DFT-LDA gives NbPI [P-6m2] an atomic volume of 21.5 Å³/atom.
PET-MAD-S 1.6 (machine-learned potential) predicts that Al3Y2BN6 [Cm] has an atomic volume of 12.2 Å³/atom.
Stillinger-Weber (force field) predicts that Zn2Cd2S3Se [P3m1] (+0.5% uniaxial strain along [0001]) has an atomic volume of 23.1 Å³/atom.
Experiment gives SnO2 (P42/mnm) a volume of 11.91 Å³/atom (diffraction). GGA-PBEsol predicts that cassiterite (tin dioxide) has an atomic volume of 12.7 Å³/atom.
GGA-PBE predicts that Sn4AgAu2Ni [P2/m] has an atomic volume of 22.0 Å³/atom.
DFT-LDA gives Cr2OSe [P-4m2] (spins alternating (110) planes) an atomic volume of 14.6 Å³/atom.
When unstrained PtNa2O2 (Immm) is measured, the volume is 13.71 Å³/atom (diffraction). PET-OMAD-S (machine-learned potential) predicts that PtNa2O2 [Immm] (-1.2% biaxial strain in the (001) plane) has an atomic volume of 13.5 Å³/atom.
SevenNet-l3i5 (machine-learned potential) predicts that HgMgO2 [P3m1] has an atomic volume of 15.3 Å³/atom.
PET-OMat-S (machine-learned potential) predicts that VHfSe4 [Cmmm] (+1% uniaxial strain along [100]) has an atomic volume of 23.9 Å³/atom.
Measurements on Y2O3 (Ia-3) find a volume of 14.91 Å³/atom (diffraction). GGA-PBEsol predicts that A-type Y2O3 [P-3m1] has an atomic volume of 13.3 Å³/atom.
r²SCAN predicts that half-Heusler CoNbSb (+2.4% biaxial strain in the (001) plane) has an atomic volume of 18.0 Å³/atom.
GGA-PBEsol gives Ti2GaTlS6 [Pmm2] (-0.8% biaxial strain in the (001) plane) (remark: doubtful) an atomic volume of 23.1 Å³/atom.
GGA-PBE predicts that AlGaNAs [P3m1] has an atomic volume of 17.1 Å³/atom.
RPBE gives Hg5S2Se2Te [R3m] an atomic volume of 32.3 Å³/atom.
GGA-PBEsol gives Fe3CoPdAu [Amm2] an atomic volume of 12.8 Å³/atom.
EAM (force field) predicts that MoW4 [C2/m] (+2.4% biaxial strain in the (100) plane) has an atomic volume of 16.3 Å³/atom.